Calculated properties

Formula  Space group  Case  Method  Remark  Result  measured
Hg3ZrS2Cl6  P21/c  neutral Zr vacancy, 48-atom cell  DFT-HSE06  doubtful: the cell, or its vacuum, may be too small for this result  calculated widest gap near the Fermi level 2.766 eV; calculated gap between filled and empty levels 0.567 eV  -
gamma-Ta2Ba4O9  P6_3/m, no. 176  Ta-site Ag, 1 in every 4 substituted  HISS  doubtful  calculated widest gap near the Fermi level 3.662 eV  -
tetragonal OsCs2O2Cl4  I4/mmm, no. 139  Cl-site S, 25% S-doped  MS2  -  calculated widest gap near the Fermi level 1.054 eV; calculated gap between filled and empty levels 1.054 eV  -
monoclinic ordered Sn0.25Ge0.75Se0.875Te0.125  Pm, no. 6  neutral Ge vacancy (site 6 of 6), cell size N_atoms = 32  PBE0  -  calculated widest gap near the Fermi level 0.783 eV; calculated gap between filled and empty levels 0.000 eV  -
rhombohedral LaSAt  R-3m, no. 166  S-site As, 1 in every 8 substituted  HSE06+D3(BJ)  -  calculated widest gap near the Fermi level 1.687 eV; calculated gap between filled and empty levels 1.101 eV; net spin moment of the cell 1 μB; largest spin moment on one atom 0.308 μB  -
monoclinic ordered Sn0.25Ge0.25Si0.5O2  P2/m, no. 10  Sn-site Ga, 1 in every 4 substituted  DFT-r2SCAN  -  calculated widest gap near the Fermi level 3.664 eV; calculated gap between filled and empty levels 0.000 eV  -
monoclinic Pb7S3Se3Te  Cm, no. 8  Pb-site Na (site 2 of 7), 1 in every 21 substituted  DFT-HSE06  -  calculated widest gap near the Fermi level 0.904 eV; calculated gap between filled and empty levels 0.000 eV  -
ScAl4N5  Cm  O substituting for N (site 4 of 5), 1 in 15  DD-r2SCANH  -  calculated widest gap near the Fermi level 4.315 eV; calculated gap between filled and empty levels 0.000 eV  Al0.8Sc0.2N (alloy, P63mc): band gap 5.0 eV (film, absorption edge from spectroscopic ellipsometry)
orthorhombic ordered In0.25Ga0.75P0.75As0.25  Amm2, no. 38  neutral P-on-In antisite, cell size N_atoms = 32  DFT-HSE06  -  calculated widest gap near the Fermi level 0.457 eV; calculated gap between filled and empty levels 0.379 eV  -
monoclinic NbVO4  C2/c, no. 15  neutral O vacancy (3-fold site), cell size N_atoms = 24  HISS  -  calculated widest gap near the Fermi level 2.156 eV; calculated gap between filled and empty levels 2.156 eV; net spin moment of the cell 8 μB; largest spin moment on one atom 2.129 μB  -
rock-salt CaO  Fm-3m  Bi substituting for Ca, 1 in 16  DFT-PBEsol  doubtful: the moment doesn't fit the electron count, so bands are partly filled on this k-mesh  calculated widest gap near the Fermi level 3.165 eV; calculated gap between filled and empty levels 0.000 eV  undoped CaO (Fm-3m): band gap 6.9 eV (direct, from optical data)
monoclinic ZnCu2SiSe3Te  Cm, no. 8  neutral Zn-on-Si antisite, cell size N_atoms = 32  DFT-HSE06  -  calculated widest gap near the Fermi level 1.117 eV; calculated gap between filled and empty levels 0.000 eV  -
LiGaMn2O6  R3  neutral O vacancy (site 1 of 2), 40-atom cell  DFT-HSE06  -  calculated widest gap near the Fermi level 1.152 eV; calculated gap between filled and empty levels 0.000 eV; net spin moment of the cell 26 μB; largest spin moment on one atom 3.595 μB  -
Al7P4As3  P1  -  DFT-HSE06  -  calculated widest gap near the Fermi level 2.167 eV; calculated gap between filled and empty levels 2.167 eV  -
trigonal Hf2NaN3  P-3m1, no. 164  N-site O (3-fold site), 3.7% O-doped  DFT-r2SCAN  -  calculated widest gap near the Fermi level 2.236 eV; calculated gap between filled and empty levels 0.000 eV  -
Zr2TiSiO8  Cmm2  -  TM  -  calculated widest gap near the Fermi level 2.364 eV; calculated gap between filled and empty levels 2.364 eV  -
rhombohedral Y3NO3  R-3m, no. 166  N-site As, 1 in every 4 substituted  DFT-HSE06  -  calculated widest gap near the Fermi level 2.475 eV; calculated gap between filled and empty levels 2.475 eV  -
rhombohedral TaLa2NaO6  R3, no. 146  O-site N (site 1 of 2), 1 in every 24 substituted  HISS  doubtful  calculated widest gap near the Fermi level 3.404 eV  -
cubic IrTiLiSi  F-43m, no. 216  Li-site Mg, 1 in every 16 substituted  DFT-HSE06  -  calculated widest gap near the Fermi level 1.776 eV; calculated gap between filled and empty levels 0.000 eV  -
orthorhombic Zn5CdO6  C222, no. 21  neutral O vacancy (next to 1 Cd and 3 Zn), cell size N_atoms = 24  DFT-HSE06  -  calculated widest gap near the Fermi level 2.160 eV; calculated gap between filled and empty levels 2.160 eV  -
Cd2Hg2SSe3  Pm  neutral Se vacancy (site 3 of 3), 32-atom cell  DFT-HSE06  -  calculated widest gap near the Fermi level 1.195 eV; calculated gap between filled and empty levels 1.195 eV  -
hexagonal Fr3OI  P6_3/mmc, no. 194  O-site H, 1 in every 6 substituted  DFT-r2SCAN  -  calculated widest gap near the Fermi level 1.701 eV; calculated gap between filled and empty levels 0.000 eV  -
orthorhombic Ag2O3  Fdd2, no. 43  Ag-site Se, 12.5% Se-doped  DFT-HSE06  -  calculated widest gap near the Fermi level 0.772 eV; calculated gap between filled and empty levels 0.000 eV  -
In5Al2P4Sb3  Cm  -  M11  -  calculated widest gap near the Fermi level 4.395 eV; calculated gap between filled and empty levels 4.395 eV  -